hybrid DFT (HSE06) gives Ga2Si2O7 in P21/c a computed minimum direct band gap of 5.84 eV.

DFT (r2SCAN) predicts that Cd2GeSiP4 in I-4 has a computed minimum direct band gap of 1.70 eV.

hybrid DFT (HSE06) gives NbAg3Te4 in P-43m a computed minimum direct band gap of 2.02 eV and a computed fundamental gap including spin–orbit effects of 1.52 eV.

r²SCAN+rVV10 gives Bi3Ba5O in I4/mcm a computed minimum direct band gap of 0.36 eV.

hybrid DFT (HSE06) predicts that BaSrMgTeO6 in P4/nmm has a computed minimum direct band gap of 4.19 eV.

hybrid DFT (HSE06) gives SnGa2CaN4 in I-42m a computed minimum direct band gap of 2.23 eV and a computed fundamental gap including spin–orbit effects of 2.22 eV.

hybrid DFT (HSE06) predicts that cubic BaSnO3 in Pm-3m has a computed minimum direct band gap of 3.08 eV. As measured, it has a smallest direct gap of 3.1 eV (cubic perovskite, single crystal, optical transmission).

hybrid DFT (HSE06) gives Bi4Pb7Se13 in C2/m a computed minimum direct band gap of 0.95 eV. Measurements on Bi4Pb7Se13 (C2/m) find a band gap of 0.29 eV (monoclinic).

hybrid DFT (HSE06) gives NaClF4 in I4/mcm a computed minimum direct band gap of 5.28 eV.

hybrid DFT (HSE06) predicts that K2Ga3 in I4/mmm has a computed minimum direct band gap of 0.87 eV and a computed fundamental gap including spin–orbit effects of 0.71 eV.

hybrid DFT (HSE06) predicts that rock-salt thulium nitride (remark: 4f levels left out) has a computed minimum direct band gap of 1.56 eV and a computed fundamental gap including spin–orbit effects of 0.95 eV.

hybrid DFT (HSE06) predicts that 2H-MoTe2 in P63/mmc has a computed minimum direct band gap of 1.41 eV and a computed fundamental gap including spin–orbit effects of 1.14 eV. In the lab, MoTe2 (P63/mmc) shows a smallest direct gap of 1.06 eV (spectroscopic ellipsometry) and a band gap of 0.88 eV (2H, 300 K, infrared measurement at ambient conditions).